Simulation summary

MgCdY6In4 (P4/mmm) by LDA (remark: doubtful: it includes the strain energy of another functional's geometry) => heat of formation -0.5 eV per atom
Mg2Cd2SeTe3 (Amm2) by HSE06 => strong-absorption onset (α = 10 μm⁻¹) 3.285 eV, optical reflectance for 589 nm light 20.78 %, n at 589 nm 2.675, optical extinction coefficient at a wavelength of 589 nm 0.021, n at 193 nm 2.115, optical extinction coefficient at a wavelength of 193 nm 1.858
monoclinic PdNb₂Se₆ (#12), (100) plane strained biaxially by -1.5% by r²SCAN+D3(BJ) => length of lattice vector a 13.48 angstrom, b-axis length 3.485 angstrom, cell length c 8.483 angstrom, D_calc 6.585 g/cm^3, mean nearest-neighbour (NN) spacing 2.542 angstrom, d_min(Nb–first shell) 2.572 angstrom
rhombohedral B₅AlN₄P₂ (#146), (0001) plane strained biaxially by -0.5% by LDA => hole effective mass (harmonic mean over directions) 0.865 m₀
MnFe7 (I4/mmm) by PET-OMat-S (machine-learned potential) => softest optical mode frequency at q = 0 (negative if unstable) 194.0 cm-1
cubic Mg₂GeSe₄ (#227), (001) plane strained biaxially by -0.75% by PET-OMat-S (machine-learned potential) => V/N 24 Å3/atom
tetragonal Zr₅Cu₂In (#139) by PET-OMat-S (machine-learned potential) (remark: without LO-TO splitting) => highest optical phonon frequency at Γ 201 cm-1
orthorhombic ScLiAlSn (#47) by r2SCAN => transverse sound velocity v_t of the polycrystalline aggregate 3.536 km/s, Debye temperature (elastic) 434.1 K
orthorhombic ordered AgSn₀.₅Si₀.₅Te₂ (#42) by PBEsol => length of lattice vector a 8.511 angstrom, b-axis length 10.05 angstrom, cell length c 11.50 angstrom, D_calc 5.889 g/cm^3, mean nearest-neighbour (NN) spacing 2.641 angstrom
MnGeN2 (P63/mmc) by HSE06 => theoretical band gap 0.0 eV; vs experiment: MnGeN2 (Pna21): band gap 2.5 eV (powder, diffuse reflectance)
monoclinic Sr₂PbH₈ (#12) by PBEsol => V/N 15 Å3/atom
SrCaMg2Zn2Ge4 (C222), -2% uniaxial strain along [001] by PBEsol (remark: doubtful) => density of states within about 0.2 eV of the Fermi energy 0.372 states/eV per atom